Calculated properties

crystal & symmetry & case & method & remark & result & observed \\
\hline
InNbO2S2 & P21 & -1.6% biaxial strain in the (001) plane & HSE06@PBE & - & calculated minimum direct energy gap 2.903 eV & - \\
CsCl-type cesium auride & - & +1% uniaxial strain parallel to [110] & DFT-PBE & - & volume 42.0 Å³ per atom & unstrained CsAu (Pm-3m): volume 38.60 Å³/atom (293 K, diffraction) \\
trigonal CaCuFeF6 & #163 & - & PBE+U & - & volume 13.8 Å³ per atom & - \\
anatase (titanium dioxide) & - & +1.6% (100) biaxial strain & DFT-PBE & - & volume 11.9 Å³ per atom & unstrained TiO2 (I41/amd): volume 12.01 Å³/atom (diffraction) \\
NaFe4Sb12 skutterudite & - & +3% (001) biaxial strain & DFT-PBE & - & volume 24.0 Å³ per atom & - \\
ceria (cerium dioxide) & - & -2% uniaxial strain parallel to [110] & DFT-PBE & - & calculated density 7.024 g/cm^3; mean nearest-neighbour distance 2.342 Å; minimum distance from O to its nearest neighbors 2.342 Å; longest center-to-vertex distance in the O coordination polyhedron 2.388 Å; mean transverse strain ε_trans 0.732 % & unstrained CeO2 (Fm-3m): density 7.3 g/cm³ (given as specific gravity) \\
tetragonal cupric oxide & #131 & (001) biaxial strain, ε∥ = +3%, ε⊥ = 0 & PBE+D3(BJ) & - & near-Fermi-level density of states (DOS, window half-width ≈ 0.2 eV) 0.565 states/eV per atom; ⟨vF⟩ 2.929 10⁵ m/s & - \\
trigonal Zr4Mo2CN & #164 & - & DFT (LDA) & doubtful: it includes the strain energy of another functional's geometry & formation energy per atom -0.51 eV/atom & - \\
trigonal GeSi5C6 & #156 & (0001) biaxial strain, ε∥ = -4.5%, ε⊥ = 0 & SevenNet-l3i5 (machine-learned potential) & - & strain energy 80.58 meV atom⁻¹; half-trace of the in-plane stress tensor (compression negative) -29.11 GPa & - \\
hexagonal Li6ZnS4 & #186 & - & HSE06@PBE & - & calculated minimum direct energy gap 4.055 eV & - \\
rhombohedral GeSi3 & #160 & (0001) biaxial strain, ε∥ = +3%, ε⊥ = 0 & DFT-PBE & without LO-TO splitting & highest Γ-point phonon frequency 456 cm-1 & Si0.75Ge0.25 (diamond-type random alloy, Fd-3m): highest zone-centre phonon 502 cm⁻¹ (film, 300 K, Raman scattering) \\
indium monosulfide & - & 2D form & DFT (LDA) & - & EA 4.66 eV & - \\
tetragonal DyCo5Ni4Ge4 & #140 & - & DFT-PBE & - & volume 13.0 Å³ per atom & - \\
A7 antimony & - & -1.2% uniaxial strain parallel to [0001] & SCAN & doubtful: the k-mesh, or the interpolation on it, may be too coarse & near-Fermi-level density of states (DOS, window half-width ≈ 0.2 eV) 0.087 states/eV per atom & - \\
orthorhombic FeCo2Ni & #25 & - & LDA (VWN) & - & near-Fermi-level density of states (DOS, window half-width ≈ 0.2 eV) 1.063 states/eV per atom; ⟨vF⟩ 2.378 10⁵ m/s; spin polarization near the Fermi level -43.19 %; largest local magnetic moment (spin contribution) 2.310 Bohr magnetons & - \\
monoclinic AlBN2 & #8 & -0.5% (001) biaxial strain & DFT-PBE & - & volume 8.8 Å³ per atom & - \\
CoAg & Pm-3m & - & DFT-PBEsol & - & near-Fermi-level density of states (DOS, window half-width ≈ 0.2 eV) 1.088 states/eV per atom; spin polarization near the Fermi level -73.10 %; second-order elastic constant C11 143.9 GPa; second-order elastic constant C12 164.9 GPa; second-order elastic constant C44 123.8 GPa; largest local magnetic moment (spin contribution) 1.766 Bohr magnetons & - \\
orthorhombic Cd8SSeTe6 & #25 & +1% (100) biaxial strain & DFT-PBE & - & length of lattice vector a 4.531 Å; b 18.49 Å; unit-cell edge length c 6.500 Å; calculated density 5.415 g/cm^3; mean nearest-neighbour distance 2.755 Å; minimum distance from Se to its nearest neighbors 2.713 Å & - \\
Ca2RuO4 & I4/mmm & - & DFT-PBE & - & magnetization M 0.04 μB per atom & - \\
dwornikite (H2NiSO5) & - & - & DFT-HSE06 & - & calculated energy gap 5.26 eV & - \\
monoclinic SnGeC2 & #8 & +1% (001) biaxial strain & rev-vdW-DF2 & - & hole effective mass mh* harmonically averaged over directions 0.389 m0 & - \\
BiIn2GaO6 & R3 & - & DFT-PBE & - & θD from the mean sound velocity 363.2 K & - \\
Ba3HfZr2O9 & P4/mmm & - & DFT-r2SCAN & doubtful & hole effective mass mh* harmonically averaged over directions 1.267 m0 & - \\
orthorhombic SnSiO4 & #65 & +1.6% (001) biaxial strain & DFT-PBE & - & calculated energy gap 1.56 eV & - \\